Compound	Space group	measured	Theory	Remark	Magnetic moment [Bohr magnetons per atom]
MnCaCl4	I41/a	-	r²SCAN+U+rVV10	-	0.00
FeBaBr4	P-421c	-	r2SCAN	the magnetic order is undecided	0.00
KBiPt2O6	Cm	-	r²SCAN+rVV10	-	0.00
HfLa2O2N2	I4/mmm	-	PBE	-	0.00
Sn4MnTi	P6222	-	r2SCAN	-	0.50
RbIrCl6	R-3	-	r²SCAN+rVV10	-	0.00
Ni4Co2GdSi4	Amm2	-	r2SCAN	-	0.74
Sr10Mn7Re8O44	P-3	-	r²SCAN+U	the magnetic order is undecided	0.10
FeO2H	P2/c	-	r²SCAN+rVV10	-	0.00
Sc2Mn2Co3Ni	P-4m2	-	r2SCAN	-	1.19
Fe2PuSi2	C2/m	-	r2SCAN	-	0.00
ReP2O7	R-3	-	r²SCANh	-	0.00
KLiHgCl4	Ama2	-	r²SCAN+rVV10	-	0.00
LaCuPb	P63mc	-	r2SCAN	-	0.00
Fe2Si2O9H4	P1	-	r²SCAN+U+rVV10	-	0.00
SnOs2Pa2	P4/mbm	-	r2SCAN	-	0.00
RuZrLiSb	F-43m	-	PBE	-	0.00
Sr2MnO4H	P21	-	r²SCAN+rVV10	-	0.00
CuAgCs2Cl5	P4/mmm	-	r²SCAN+rVV10	-	0.00
BiCs3Br6	Fm-3m	-	r²SCAN+rVV10	-	0.00
YAuAl3	I4mm	-	PBE	-	0.00
RhCe	Pm-3m	-	PBE	-	0.28
NbMgNa3O5	C2/c	-	r2SCAN	-	0.00
NiSeO4	Cmcm	-	PBE+U	-	0.00
CoLi2Cl4	Cmmm	saturation moment per atom 0.34 μB (powder, in a saturating field, 2.5 K, SQUID magnetisation at 70 kOe)	r2SCAN	-	0.00
ReTaY2N6	C2	-	r2SCAN	-	0.00
FeO	P321	-	r²SCAN+U	-	0.00
NaMnCrBr6	R3	-	r²SCAN+U	-	0.89
CuNiTe2O6	P21/m	-	r2SCAN	-	0.00
NiCuF6	P-1	-	r2SCAN	the magnetic order is undecided	0.12
LaCa2H7	R3m	-	r²SCANh	-	0.00
Li2OsNbO6	R3	-	r2SCAN	-	0.00